Computed values

Q: What does r2SCAN meta-GGA give for Ni2Co (#62)?
A: The ΔE_f is 0.02 eV atom⁻¹.

Task: estimate the r2SCAN meta-GGA result for the Tc7Nb11O52(0001) surface (#143).
Answer: surface energy σ 0.08 J/m²

Q: What does r2SCAN with the coupling to phonons give for Nb4SiC3 (P63/mmc)?
A: The Sommerfeld constant γ from r2SCAN is 14.55 mJ/(mol K²).

Task: estimate the r2SCAN+rVV10 result for Cu2PSe4F (#20).
Answer: volume 21.8 Å^3/atom

Q: What does r2SCAN+rVV10 give for AgTlGe2As4 (I-4)?
A: The magnetization M is 0.00 Bohr magnetons per atom.

Task: estimate the DD-RSH-CAM with spin-orbit coupling result for antiperovskite Mg3SbN.
Answer: computed energy gap 1.17 eV
Experiment gives Mg3SbN (Pm-3m) a smallest direct gap of 1.3 eV (film, 295 K, optical absorption onset).

Task: estimate the r2SCAN meta-GGA result for AgK4TeS2 (#5).
Answer: ΔE_f -1.02 eV atom⁻¹

Task: estimate the r2SCAN meta-GGA result for PtY2O5 (#60).
Answer: D_calc 7.38 g/cm³, decomposition energy ΔE_d (compound minus competing phases) 123 meV atom⁻¹ and E_coh per atom 6.15 eV atom⁻¹

Task: estimate the r2SCAN+U result for Ni2O3 (nickel(III) oxide) (#70).
Answer: volume 9.7 Å^3/atom

Q: What does r2SCAN meta-GGA give for the R8 germanium(40-41) surface?
A: The surface energy σ is 0.84 J/m².
Experiment gives Ge (Fd-3m) a surface energy of 1.06 J/m² ({111} implied).

Q: What does r2SCAN meta-GGA give for W3C2 (#62)?
A: The volume is 11.6 Å^3/atom.

Task: estimate the r2SCAN meta-GGA result for FeMgAs (#129) (spin-paired calculation).
Answer: D_calc 5.69 g/cm³, E_coh per atom 3.26 eV atom⁻¹ and DOS at E_F 0.822 per eV per atom